Compound & Symmetry & System & Theory & Remark & Cell volume per atom [Å3/atom] & measured \\
\hline
Cu$_{2}$Ni$_{3}$Ag & P$\bar{3}$m1 & - & HSEsol & doubtful: the cell isn't fully relaxed & 12.3 & - \\
C3H3N7S3 & P-1 & at 4.5 GPa & HSE06+D3 & - & 11.4 & - \\
ZnIrY$_{2}$ & P4/mmm & - & r2SCAN-L & - & 21.3 & - \\
ordered In$_{0.5}$Ga$_{0.25}$Al$_{0.25}$P & P3m1, no. 156 & - & PET-OMAD-S (machine-learned potential) & - & 22.8 & - \\
C$_{14}$H$_{18}$Au$_{2}$Cl$_{4}$N$_{2}$ & C2/m & +1.5% equibiaxial strain in (001) & r2SCAN+D3(BJ) & - & 11.3 & unstrained C14H18Au2Cl4N2 (C2/m): volume 11.88 Å³/atom (298 K, diffraction) \\
C$_{28}$H$_{24}$N$_{2}$O$_{4}$S$_{4}$ & P$\bar{1}$ & P = 1 GPa & SevenNet-l3i5+D3(BJ) (machine-learned potential) & - & 9.4 & C28H24N2O4S4 (P-1) at ambient pressure: volume 10.78 Å³/atom (296 K, diffraction) \\
Ag$_{3}$Au$_{4}$ & Immm & - & SevenNet-l3i5 (machine-learned potential) & - & 18.1 & - \\
MgBe$_{2}$BaB$_{2}$O$_{6}$F$_{2}$ & P$\bar{3}$ & - & r²SCAN & - & 10.0 & - \\